Compound	Space group	System	measured	Theory	Remark	V/N [Å3/atom]
Si5C3	Cm	-0.8% biaxial strain in the (001) plane	-	PET-OMat-S (machine-learned potential)	-	12.7
rock-salt barium sulfide	#225	-	volume 32.58 Å³/atom (diffraction)	r2SCAN meta-GGA	-	33.1
BaMgC2O6	R-3c	at 4 GPa	BaMgC2O6 (R32) at ambient pressure: volume 12.19 Å³/atom (diffraction)	PET-OMAD-S (machine-learned potential)	-	11.5
orthorhombic TaNbAsP	#44	-	-	DFT-LDA	-	16.2
Hg2Zn2SeSTe2	Pmm2	-	-	Stillinger-Weber (force field)	-	27.2
orthorhombic Mg<sub>7</sub>PbSe<sub>6</sub>Te<sub>2</sub>	#38	[001] axis strained uniaxially by +2.4%	-	DFT (PBEsol)	-	29.3
LiTaO3	R-3c	at 16 GPa	LiTaO3 (R3c) at ambient pressure: volume 10.57 Å³/atom (293 K, diffraction)	DFT (PBEsol)	-	9.8
Pb2HfNbO6	P4/mmm	P4/mmm order with 33% unlike pairs	-	r2SCAN meta-GGA	-	13.7
rhombohedral TiNbCo<sub>4</sub>	#166	-	-	DFT (PBEsol)	-	11.9
rhombohedral Mg<sub>2</sub>Cd<sub>2</sub>Zn<sub>3</sub>O<sub>7</sub>	#160	(0001) biaxial strain, ε = -1.2%	-	BLYP+D3	-	13.6
monoclinic SnSSe	#12	-	-	rev-vdW-DF2	-	25.1
monoclinic silica (SiO<sub>2</sub>)	#15	-	volume 17.22 Å³/atom (diffraction)	rigid-ion Morse (force field)	doubtful: it relaxed to a cell whose proportions differ from the given one's by over 8%	13.3
tetragonal copper indium oxide (CuInO<sub>2</sub>)	#99	under 8 GPa pressure	CuInO2 (R-3m) at ambient pressure: volume 13.60 Å³/atom (diffraction)	PBE+D3(BJ)	-	11.4
ideal β-cristobalite germanium dioxide	-	-	GeO2 (P42/mnm): volume 9.22 Å³/atom (diffraction)	DFT-LDA	doubtful	21.0
orthorhombic BaSrBi	#44	-	-	PET-MAD-S 1.6 (machine-learned potential)	-	42.0
tetragonal HZO (HfZrO<sub>4</sub>)	#115	under 3 GPa pressure	-	DFT (PBE)	-	11.2
orthorhombic MnFeNi<sub>2</sub>	#47	(001) biaxial strain, ε = -3.6%	-	DFT (PBEsol)	-	10.3
wurtzite zinc telluride	-	-	volume 27.59 Å³/atom (diffraction)	r2SCAN meta-GGA	-	28.3
orthorhombic PtNiGeSi	#31	-	-	DFT (PBEsol)	-	14.1
monoclinic Mg<sub>2</sub>C<sub>2</sub>O<sub>3</sub>Se<sub>3</sub>	#5	-	-	RPBE	-	21.9
orthorhombic Ru<sub>3</sub>Co	#25	-	-	PET-OMat-S (machine-learned potential)	-	13.0
tetragonal CsReS<sub>4</sub>	#141	-	-	MACE-MPA-0 (machine-learned potential)	-	34.5
pyrochlore Bi<sub>2</sub>Rh<sub>2</sub>O<sub>7</sub>	-	-	-	LAK	-	12.8
monoclinic Pt<sub>3</sub>PdGeSi<sub>3</sub>	#6	[010] axis strained uniaxially by +1%	-	DFT (PBEsol)	-	15.2
trigonal Mo<sub>7</sub>Rh<sub>3</sub>	#156	-	-	DFT (PBEsol)	-	14.9
rhombohedral B<sub>4</sub>Ge	#166	-	-	r2SCAN+SOC	-	9.7
cubic boron nitride	-	-	volume 5.91 Å³/atom (diffraction)	DFT (PBE)	-	5.9
TaNb2V3N6	Pm	-	-	DFT (PBEsol)	-	9.6
TiGe	P-3m1	-	-	DFT (PBEsol)	-	19.8
rhombohedral AgNiPI	#160	-	-	PET-OMat-S (machine-learned potential)	-	21.1
cubic NiFe	#221	-	NiFe (P4/mmm): volume 11.49 Å³/atom (diffraction)	DFT-LDA	-	10.6
trigonal MgGe<sub>3</sub>Zn<sub>2</sub>O<sub>6</sub>	#156	-	-	SevenNet-0 (machine-learned potential)	-	14.4